(10-10) trigonal SrCa2O3 surface (space group P-3m1), 6.0 Å thick film by HSE06 hybrid DFT -> E_vac − E_CBM 1.1 eV
(100) orthorhombic BaCaCdSb2 surface (space group Cmc21), 9.4 Å thick film by HSE06 hybrid DFT -> E_vac − E_CBM 2.8 eV
(010) orthorhombic NiYb surface (space group Pnma), 5.8 Å thick film by BEEF-vdW (remark: 4f levels left out) -> E_vac − E_CBM 3.4 eV
rhombohedral Bi2Te3 (space group R-3m), sheet, 3 layers by DFT-LDA -> E_vac − E_CBM 4.7 eV; vs measured: Bi2Te3 (R-3m): electron affinity 5.2 eV
Cd3Se2Te (space group Imm2), (010) surface, 13.2 Å film by HSE06 hybrid DFT -> E_vac − E_CBM 4.1 eV
(0001) hexagonal Ba3CrN3 surface (space group P63/m), 5.4 Å thick film by r2SCAN meta-GGA -> E_vac − E_CBM 1.6 eV
(10-10) trigonal Ca2SnTe3 surface (space group P-3m1), 11.6 Å thick film by DFT (PBEsol) -> E_vac − E_CBM 2.9 eV
SiS2 (space group Pna21), (110) surface, 13.9 Å film by GAM -> E_vac − E_CBM 5.1 eV
(001) monoclinic silver antimony disulfide surface (space group P2/c), 10.8 Å thick film by MS1 -> E_vac − E_CBM 3.9 eV
Cu2SnTe3 (space group Imm2), (010) surface, 6.4 Å film by r2SCAN meta-GGA -> E_vac − E_CBM 4.7 eV
(010) orthorhombic strontium trisulfide surface (space group Aea2), 8.1 Å thick film by r2SCAN meta-GGA -> E_vac − E_CBM 3.4 eV
monoclinic PdSnS4 (space group P2/m), two-dimensional structure, 2 ML by HSE06+D3 -> E_vac − E_CBM 5.3 eV
SrSnO3 (space group R-3c), (11-20) surface, 5.8 Å film by HSE06 hybrid DFT -> E_vac − E_CBM 3.1 eV
orthorhombic WMoS3Se (space group Pmn21), two-dimensional structure, 3 ML by r2SCAN+rVV10 (remark: doubtful) -> E_vac − E_CBM 4.9 eV
(010) orthorhombic HgZnTe2 surface (space group Pna21), 8.9 Å thick film by r2SCAN+rVV10 -> E_vac − E_CBM 3.7 eV
(010) orthorhombic zinc metatitanate surface (space group Cmc21), 6.8 Å thick film by HSE06 hybrid DFT -> E_vac − E_CBM 3.3 eV
(100) monoclinic strontium titanium trioxide surface (space group P21/m), 10.8 Å thick film by r2SCAN meta-GGA -> E_vac − E_CBM 1.9 eV; vs measured: SrTiO3 (perovskite, Pm-3m): electron affinity 4.1 eV
(110) tetragonal BaSr3S4 surface (space group P4/mmm), 12.2 Å thick film by r2SCAN+D3(BJ) -> E_vac − E_CBM 1.8 eV
ZrSe2 (space group R-3m), sheet, 1 layer by vdW-DF-cx -> E_vac − E_CBM 5.1 eV; vs measured: ZrSe2 (P-3m1): electron affinity 5.02 eV ((001) face, photoemission threshold minus known band gap)
(110) tetragonal Pb4GeTe5 surface (space group I4), 21.3 Å thick film by HSEsol -> E_vac − E_CBM 3.4 eV
(11-20) trigonal Rb2NaRhBr6 surface (space group P-3m1), 11.0 Å thick film by mBEEF -> E_vac − E_CBM 4.4 eV
(010) monoclinic In2PSb surface (space group Cm), 8.8 Å thick film by HISS+SOC -> E_vac − E_CBM 3.7 eV
(010) orthorhombic ytterbium dibromide surface (space group Pnnm), 6.8 Å thick film by TASK (remark: 4f levels left out) -> E_vac − E_CBM 0.6 eV
(11-20) rhombohedral Ba2PI surface (space group R-3m), 9.4 Å thick film by HSE06 hybrid DFT -> E_vac − E_CBM 1.5 eV